Computed values

Calculations on a Ga substitutional on Zn (Ga<sub>Zn</sub>) in zinc metasilicate (space group R3m) (sublattice concentration 1/7) with LMBJ yield a calculated largest energy gap near the Fermi level of 3.051 eV and a calculated energy of the lowest unoccupied state relative to the highest occupied state of 3.051 eV. As measured, undoped Mg2SiO4 (forsterite, Pnma) has a band gap of 8.7 eV (300 K, normal-incidence specular reflectance). Calculations on a Nb substitutional on Mg (Nb<sub>Mg</sub>) (site 2 of 2) in magnesium orthosilicate (space group P-3m1) (sublattice concentration 1/12) with GGA-PBEsol yield a calculated largest energy gap near the Fermi level of 3.763 eV and a calculated energy of the lowest unoccupied state relative to the highest occupied state of 0.415 eV. With GGA-PBEsol, we obtain for the neutral Lu self-interstitial (Lu<sub>i</sub>) in La<sub>3</sub>LuO<sub>6</sub> (space group R-3) (40-atom supercell) a calculated largest energy gap near the Fermi level of 3.072 eV and a calculated energy of the lowest unoccupied state relative to the highest occupied state of 0.000 eV. Measurements on undoped ZrSiO4 (I41/amd) find a band gap of 7.1 eV (estimate from synchrotron-excited luminescence spectra). Calculations on a Bi substitutional on Si (Bi<sub>Si</sub>) in zircon-type ZrSiO<sub>4</sub> (sublattice concentration 1/8) with DD-r2SCANH (remark: doubtful) yield a calculated largest energy gap near the Fermi level of 2.686 eV. Calculations on a neutral N vacancy (site 1 of 8) in InGaAl2N4 (space group Pm) (32-atom cell) with r2SCAN+D4 (remark: doubtful: the moment doesn't fit the electron count, so bands are partly filled on this k-mesh) yield a calculated largest energy gap near the Fermi level of 2.156 eV and a calculated energy of the lowest unoccupied state relative to the highest occupied state of 0.000 eV. With RS-DDH, we obtain for an As substitutional on Zn (As<sub>Zn</sub>) in monoclinic zinc tungstate (sublattice concentration 1/4) a calculated largest energy gap near the Fermi level of 2.309 eV, a calculated energy of the lowest unoccupied state relative to the highest occupied state of 1.297 eV, a total magnetization of the cell of 1 Bohr magnetons and a maximum local spin moment of 0.420 Bohr magnetons. Calculations on phosphorus at the ruthenium position in Ba₂LaO₆Ru (space group #2) (1-in-4 replacement) with PBE0 (remark: not the ground state) yield a calculated largest energy gap near the Fermi level of 3.069 eV, a calculated energy of the lowest unoccupied state relative to the highest occupied state of 3.069 eV, a total magnetization of the cell of 9 Bohr magnetons and a maximum local spin moment of 1.876 Bohr magnetons. Experimentally, undoped Li2O (Fm-3m) has a band gap of 8.0 eV. With HSE06, we obtain for a Se substitutional on O (Se<sub>O</sub>) in lithium oxide (space group Pnma) (sublattice concentration 1/16) a calculated largest energy gap near the Fermi level of 6.502 eV and a calculated energy of the lowest unoccupied state relative to the highest occupied state of 6.502 eV. In the lab, Cs2TeBr6 (Fm-3m) shows an optical gap of 1.9 eV (powder, absorption edge). With HSE06, we obtain for vacancy-ordered double perovskite cesium tellurium bromide a calculated largest energy gap near the Fermi level of 2.832 eV and a calculated energy of the lowest unoccupied state relative to the highest occupied state of 2.832 eV. Calculations on a Co substitutional on Ni (Co<sub>Ni</sub>) in K<sub>3</sub>NiO<sub>2</sub> (space group P4<sub>1</sub>2<sub>1</sub>2) (sublattice concentration 1/4) with HSE06 yield a calculated largest energy gap near the Fermi level of 2.643 eV, a calculated energy of the lowest unoccupied state relative to the highest occupied state of 2.643 eV, a total magnetization of the cell of 5 Bohr magnetons and a maximum local spin moment of 1.867 Bohr magnetons. With HSE06, we obtain for a neutral H interstitial in AgBiW2O8 (space group C2/m) (24-atom cell) a calculated largest energy gap near the Fermi level of 2.145 eV, a calculated energy of the lowest unoccupied state relative to the highest occupied state of 1.736 eV and a total magnetization of the cell of 1 Bohr magnetons. With HSE06, we obtain for a neutral missing S atom (V<sub>S</sub>) in Cs<sub>3</sub>PS<sub>3</sub> (space group R3m) (28-atom supercell) a calculated largest energy gap near the Fermi level of 1.821 eV and a calculated energy of the lowest unoccupied state relative to the highest occupied state of 1.821 eV. Experimentally, BaSnO3 (Pm-3m) has a band gap of 3.17 eV (cubic perovskite, single crystal, 5 K, optical absorption). With r2SCAN0, we obtain for cubic barium stannate (space group Pm-3m) a calculated largest energy gap near the Fermi level of 3.871 eV and a calculated energy of the lowest unoccupied state relative to the highest occupied state of 3.871 eV. When BN (R3m) is measured, the optical gap is 5.95 eV (3-layer polytype, 8 K, micro-photoluminescence). With HSE06, we obtain for r-BN (space group R3m) a calculated largest energy gap near the Fermi level of 5.404 eV and a calculated energy of the lowest unoccupied state relative to the highest occupied state of 5.404 eV. With MS-PBEl, we obtain for a neutral missing O atom (V<sub>O</sub>) (site 3 of 4) in MgHfTi<sub>2</sub>O<sub>7</sub> (space group C2) (33-atom supercell) a calculated largest energy gap near the Fermi level of 2.621 eV and a calculated energy of the lowest unoccupied state relative to the highest occupied state of 1.669 eV. Calculations on neutral Cu in an interstitial position (Cu<sub>i</sub>) in 4H-germanium carbide (space group P6<sub>3</sub>mc) (32-atom supercell) with HSE06 yield a calculated largest energy gap near the Fermi level of 2.714 eV and a calculated energy of the lowest unoccupied state relative to the highest occupied state of 0.000 eV. Calculations on ordered HgS<sub>0.25</sub>Se<sub>0.75</sub> (space group Pmn2<sub>1</sub>) with HSE06 (remark: doubtful: the k-mesh, or the interpolation on it, may be too coarse) yield a calculated largest energy gap near the Fermi level of 0.272 eV. Calculations on Sr3PbTe4 (space group P4/mmm) with r²SCAN yield a calculated largest energy gap near the Fermi level of 1.691 eV and a calculated energy of the lowest unoccupied state relative to the highest occupied state of 1.691 eV. With LDA, we obtain for Cl substituting for O in Ba2CdPoO6 (space group Fm-3m) (1 in 24) a calculated largest energy gap near the Fermi level of 1.289 eV and a calculated energy of the lowest unoccupied state relative to the highest occupied state of 0.000 eV. Calculations on Sr substituting for K (site 2 of 2) in K2LaYO4 (space group P2/m) (1 in 8) with SOGGA yield a calculated largest energy gap near the Fermi level of 3.237 eV and a calculated energy of the lowest unoccupied state relative to the highest occupied state of 0.000 eV. With r²SCAN, we obtain for InGa4BP6 (space group P3m1) a calculated largest energy gap near the Fermi level of 0.439 eV and a calculated energy of the lowest unoccupied state relative to the highest occupied state of 0.439 eV. Calculations on a neutral missing Zr atom (V<sub>Zr</sub>) in a sheet of ordered Zr<sub>0.75</sub>Ti<sub>0.25</sub>S<sub>2</sub> (36-atom supercell) with HISS yield a calculated largest energy gap near the Fermi level of 2.257 eV and a calculated energy of the lowest unoccupied state relative to the highest occupied state of 2.257 eV. Experimentally, undoped LaAlO3 (perovskite, R-3c) has a band gap of 5.6 eV. Calculations on Pb substituting for Al in rhombohedral LaAlO3 (space group R-3c) (12.5% Pb) with HSE06 yield a calculated largest energy gap near the Fermi level of 2.799 eV, a calculated energy of the lowest unoccupied state relative to the highest occupied state of 1.290 eV, a total magnetization of the cell of 1 Bohr magnetons and a maximum local spin moment of 0.238 Bohr magnetons. With HSE06, we obtain for a N substitutional on O (N<sub>O</sub>) in SrHOBr (space group C2/m) (sublattice concentration 1/8) (remark: doubtful) a calculated largest energy gap near the Fermi level of 2.716 eV. With r2SCAN+D3(BJ), we obtain for a Se substitutional on O (Se<sub>O</sub>) in AsOF (space group P2<sub>1</sub>) (with 25% selenium) a calculated largest energy gap near the Fermi level of 3.464 eV and a calculated energy of the lowest unoccupied state relative to the highest occupied state of 3.464 eV. With HSE06, we obtain for a Ge substitutional on Ga (Ge<sub>Ga</sub>) (site 6 of 7) in Ga<sub>7</sub>P<sub>6</sub>As (space group R3m) (sublattice concentration 1/21) a calculated largest energy gap near the Fermi level of 1.466 eV and a calculated energy of the lowest unoccupied state relative to the highest occupied state of 0.000 eV. With HISS, we obtain for a Co substitutional on Fe (Co<sub>Fe</sub>) (site 2 of 2) in LiFeO<sub>3</sub> (space group P1) (sublattice concentration 1/6) (remark: not the ground state) a calculated largest energy gap near the Fermi level of 2.096 eV, a calculated energy of the lowest unoccupied state relative to the highest occupied state of 2.096 eV, a total magnetization of the cell of 17 Bohr magnetons and a maximum local spin moment of 2.763 Bohr magnetons. As measured, undoped MgTe (F-43m) has a band gap of 3.6 eV. With DD-r2SCANH, we obtain for a Cr substitutional on Mg (Cr<sub>Mg</sub>) in NiAs-type magnesium telluride (sublattice concentration 1/24) (remark: doubtful) a calculated largest energy gap near the Fermi level of 1.251 eV and a calculated energy of the lowest unoccupied state relative to the highest occupied state of 1.251 eV. With r²SCAN, we obtain for a Ta substitutional on Nb (Ta<sub>Nb</sub>) in Ba<sub>4</sub>Nb<sub>2</sub>O<sub>9</sub> (space group P6<sub>3</sub>/m) (sublattice concentration 1/4) a calculated largest energy gap near the Fermi level of 4.177 eV and a calculated energy of the lowest unoccupied state relative to the highest occupied state of 4.177 eV. Experiment gives GeS0.25Se0.75 (alloy, Pnma) a band gap of 1.27 eV (nanostructure, diffuse reflectance). Calculations on a neutral Se-on-S antisite in Ge4SSe3 (space group Pc) (32-atom cell) with DD-RSH-CAM yield a calculated largest energy gap near the Fermi level of 1.350 eV and a calculated energy of the lowest unoccupied state relative to the highest occupied state of 1.350 eV. With DD-r2SCANH, we obtain for Rb2LaBiS4 (space group P2/m) a calculated largest energy gap near the Fermi level of 3.200 eV and a calculated energy of the lowest unoccupied state relative to the highest occupied state of 3.200 eV. Measurements on ZnTa2O6 (Pbcn) find a band gap of 4.36 eV. With r2SCANh, we obtain for trirutile zinc tantalate a calculated largest energy gap near the Fermi level of 4.321 eV and a calculated energy of the lowest unoccupied state relative to the highest occupied state of 4.321 eV.